1. ordered Cu<sub>2</sub>GeTe<sub>0.5</sub>S<sub>0.5</sub>Se<sub>2</sub> in #8, 1/1 superlattice: DFT-PBEsol formation energy from the elements -0.2 eV per atom
2. ordered Y<sub>2</sub>Al<sub>0.5</sub>Ga<sub>0.5</sub>Sn<sub>2</sub> in #47, 1/1 superlattice: DFT (r2SCAN) electronic density of states near the Fermi level (within about 0.4 eV) 0.441 states/eV per atom
3. Bi<sub>2</sub>TaVO<sub>8</sub> (bismuth tantalum vanadium oxide) in #119, 1/1 superlattice: DFT-PBEsol formation energy from the elements -2.1 eV per atom
4. Ca2ZrSiO6 in P4/mmm, 1 + 1 superlattice: AM05 theoretical band gap E<sub>g</sub> 3.4 eV
5. BaGa<sub>3</sub>Ge (barium gallium germanide) in #107: DFT (r2SCAN) electronic density of states near the Fermi level (within about 0.4 eV) 0.260 states/eV per atom
6. Ba<sub>2</sub>ScBiN<sub>6</sub> (barium scandium bismuth nitride) in #123, 1/1 superlattice: r2SCAN+SOC volume per atom 16 Å³ per atom
7. TiSnO<sub>4</sub> (titanium tin oxide) in #13, 1/1 superlattice: DFT-PBEsol volume per atom 11 Å³ per atom
8. SrLiP (strontium lithium phosphide) in #187: rMS-RPBEl formation energy from the elements -0.9 eV per atom
9. AgAuF<sub>4</sub> (silver gold fluoride) in #47, 1/1 superlattice: HSE06+D3(BJ) electronic density of states near the Fermi level (within about 0.4 eV) 0.191 states/eV per atom
10. AuRhO2 in R-3m: PET-OMat-S (machine-learned potential) volume per atom 13 Å³ per atom
11. Ag3In in I4/mmm: DFT-PBEsol volume per atom 18 Å³ per atom; vs experimental value: Ag3In (Pm-3m): volume = 17.79 Å³/atom (diffraction)
12. WC-type TaC in P-6m2: MS-PBEl electronic density of states near the Fermi level (within about 0.4 eV) 0.737 states/eV per atom
13. BSe, sheet, two layers, turned 180°, Se over Se: r2SCAN+D3(BJ) ionization energy 5.7 eV
14. BiCs<sub>2</sub>SbS<sub>4</sub> in #160, 2/2 superlattice: PET-OMAD-S (machine-learned potential) formation energy from the elements -0.8 eV per atom
15. YCu<sub>3</sub>P<sub>2</sub> (yttrium copper phosphide) in #164: DFT-PBEsol electronic density of states near the Fermi level (within about 0.4 eV) 0.115 states/eV per atom
16. Sr2MnZnO2S2 in P3m1: DFT-PBEsol largest local magnetic moment (spin contribution) 4.199 μB, median energy of optical transitions 6.282 eV